Calculated properties

We ran r²SCAN on Nb5Ni [Cmmm] (-1% uniaxial strain along [001]) and found that its lattice parameter a is 4.584 Å, its unit-cell edge length b is 13.36 Å, its cell length c is 3.266 Å, its D$_{calc}$ is 8.686 g/cm3, its average nearest-neighbor distance is 2.719 Å and its d$_{min}$(Nb–first shell) is 2.716 Å.
We ran optB86b-vdW on Zr$_{2}$TiSn$_{2}$Se$_{10}$ [P3m1, no. 156] (remark: doubtful: it includes the strain energy of another functional's geometry) and found that its formation energy per atom is -0.90 eV per atom.
When Tl$_{2}$NbBr$_{2}$I$_{4}$ [I4/mmm, no. 139] (at the lattice parameters of Cs$_{2}$NbBr$_{2}$I$_{4}$) is calculated with r²SCAN, the DOS within ~0.2 eV of E$_{F}$ is 1.006 states/eV per atom.
When Sc$_{4}$Co$_{2}$NiZn [R$\bar{3}$m, no. 166] is calculated with r²SCAN, the elastic constant C$_{33}$ is 183.8 GPa, the elastic constant C$_{44}$ is 50.00 GPa, the ν (Hill average) is 0.307, the speed of sound (longitudinal, polycrystalline) is 5.699 km/s, the polycrystalline transverse sound velocity is 3.009 km/s and the θ$_{D}$^el is 398.4 K.
We ran PBEsol on Cr$_{5}$Mo$_{4}$Fe [P4/mmm, no. 123] and found that its total magnetic moment per atom is 0.23 μ_B/atom.
We ran OFR2 on YPd$_{2}$Zn [Pmma, no. 51] (remark: doubtful: it includes the strain energy of another functional's geometry) and found that its formation energy per atom is -0.66 eV per atom.
We ran PBEsol on C14 TaCo$_{2}$ [P6$_{3}$/mmc, no. 194] (-1% (0001) biaxial strain) and found that its volume per atom is 12.1 A^3/atom. In the lab, unstrained TaCo2 (Fd-3m) shows a volume of 12.59 Å³/atom (diffraction).
We ran HSE06 on MoPt$_{2}$Cd [P4/mmm, no. 123] (at the lattice parameters of CrPt$_{2}$Cd) and found that its DOS within ~0.4 eV of E$_{F}$ is 0.479 states/eV per atom.
We ran r²SCAN on Cs$_{2}$CuCo$_{3}$F$_{12}$ [R$\bar{3}$m, no. 166] and found that its maximum local spin moment is 3.110 Bohr magnetons.
When BaMgF4 [Cmcm] (+3% uniaxial strain along [010], other dimensions held) is calculated with r²SCAN, the effective mass of electrons is 0.52 m0.
We ran DD-RSH-CAM on Cl [Cmce, no. 64] and found that its calculated lowest direct bandgap is 5.322 eV.
When KSmSe$_{2}$ [R$\bar{3}$m, no. 166] (+2% [11$\bar{2}$0] uniaxial strain, lateral dimensions fixed) is calculated with PBEsol, the DOS within ~0.2 eV of E$_{F}$ is 2.271 states/eV per atom, the mean magnitude of the group velocity on the Fermi surface is 0.501 10⁵ m/s, the spin polarisation in the vicinity of the Fermi level is 99.97 %, the maximum local spin moment is 5.210 Bohr magnetons, the elastic strain energy is 1.851 meV atom⁻¹ and the uniaxial stress (+ tensile, − compressive) is 1.136 GPa.
We ran HSE06+D3 on LiH$_{3}$NCl [P2$_{1}$, no. 4] and found that its average of the 7 shortest interatomic distances from the Cl site is 2.621 Å.
When Rb$_{2}$SrSn$_{2}$S$_{4}$ [C2/m, no. 12] (+2% (001) biaxial strain) is calculated with WC, the effective mass of electrons is 0.43 m0.
When Al$_{4}$InGaP$_{4}$As$_{2}$ [Cm, no. 8] (+4.5% [001] uniaxial strain, lateral dimensions fixed) is calculated with PBEsol, the calculated lowest direct bandgap is 1.253 eV.
We ran r²SCAN on Co3Ni2 [P4/mmm] and found that its DOS within ~0.2 eV of E$_{F}$ is 0.757 states/eV per atom, its spin polarisation in the vicinity of the Fermi level is -63.16 % and its maximum local spin moment is 1.916 Bohr magnetons.